{"formula": "Ga1 Ni2 Sb1", "sg": "Pmn2₁, no. 31", "case": "uniaxial [001] strain of -1.2%", "xc": "PBE", "density of states within about 0.2 eV of the Fermi level [states/eV per atom]": 0.313}
{"formula": "O4 Si1 Ti1", "sg": "Cmmm, no. 65", "xc": "LAK", "volume [Å³/atom]": 9.2}
{"formula": "wurtzite MgSe", "sg": "P63mc", "xc": "PBE", "remark": "without LO-TO splitting", "top optical phonon [cm-1]": 283}
{"formula": "rock-salt NaBr", "sg": "Fm3̄m, no. 225", "measured": "NaBr (Fm-3m): highest zone-centre phonon = 135 cm⁻¹ (film, far-infrared transmission)", "xc": "SevenNet-0 (machine-learned potential)", "remark": "without LO-TO splitting", "top optical phonon [cm-1]": 119}
{"formula": "ordered TiTa₀.₅Nb₀.₅Ru₂", "sg": "P4/mmm, no. 123", "case": "under biaxial strain of +2.4% in the (001) plane, other dimensions fixed", "xc": "PBEsol", "mean distance to the nearest neighbour [Å]": 2.696, "shortest distance from Ti to its first shell of neighbours [Å]": 2.657, "longest distance from Ti to its first shell of neighbours [Å]": 2.715}
{"formula": "ordered GaP₀.₅Sb₀.₅", "sg": "P3m1, no. 156", "xc": "PET-OMAD-S (machine-learned potential)", "volume [Å³/atom]": 24.1}
{"formula": "ordered MgS₀.₅Te₀.₅", "sg": "Cm, no. 8", "xc": "PBE", "remark": "doubtful", "hole mass (harmonic mean over directions) [m_e]": 0.693}
{"formula": "S2 Sn1", "sg": "I4̄2d, no. 122", "measured": "S2 Sn1 (P-3m1): bulk modulus = 27.9 GPa", "xc": "LDA", "bulk modulus [GPa]": 24}
{"formula": "C1 N2 Ta2 W1", "sg": "Pm, no. 6", "case": "uniaxial [001] strain of +1.2%", "xc": "PBEsol", "volume [Å³/atom]": 11.2}
{"formula": "Ge2 S1 Sb2 Se1 Te3", "sg": "Cm, no. 8", "xc": "LAK", "remark": "doubtful: the gap is so narrow that the bands may be crossed or inverted", "theoretical smallest direct gap [eV]": 0.204}
{"formula": "CdZnW2O8", "sg": "P2", "case": "+1.6% biaxial strain in the (100) plane", "xc": "PBE", "remark": "doubtful", "hole mass (harmonic mean over directions) [m_e]": 1.703}
{"formula": "Co1 Ni1 Si4", "sg": "C2/m, no. 12", "xc": "LDA", "energy of formation [eV/atom]": -0.58}
{"formula": "ordered InP₀.₇₅As₀.₂₅", "sg": "Cm, no. 8", "xc": "PBE+D3", "remark": "doubtful: it includes the strain energy of another functional's geometry", "energy of formation [eV/atom]": -0.26}
{"formula": "Mn2 O7 Y2", "sg": "Fd3̄m, no. 227", "case": "under biaxial strain of +1.5% in the (001) plane, other dimensions fixed", "xc": "PBEsol", "mean electron mass [m_e]": 1.08}
{"formula": "δ-NbN", "measured": "NbN (phase not stated): formation enthalpy = -236.4 kJ/mol (298.15 K)", "xc": "PBEsol", "energy of formation [eV/atom]": -1.21}
{"formula": "ordered Ba₀.₅Sr₀.₅ZrO₃", "sg": "P4/mmm, no. 123", "xc": "PBEsol", "elastic constant C33 [GPa]": 333.8, "elastic constant C44 [GPa]": 77.05, "Poisson's ratio (Hill average)": 0.257, "longitudinal speed of sound in a polycrystal [km/s]": 7.069, "transverse speed of sound in a polycrystal [km/s]": 4.043, "elastic Debye temperature [K]": 550.1}